Formula  Space group  measured  Functional  Cell volume per atom [Å³ per atom]
Sc<sub>4</sub>IrNi<sub>2</sub>Zn  R-3m  -  MACE-MPA-0 (machine-learned potential)  16.9
UAs  P6<sub>3</sub>/mmc  UAs (Fm-3m): volume 23.96 Å³/atom (diffraction)  HSE06 hybrid DFT  32.4
TlGaF6  R-3  -  r2SCAN meta-GGA  13.3
Na<sub>2</sub>MnF<sub>4</sub>  Fmmm  -  DFT (PBEsol)  14.5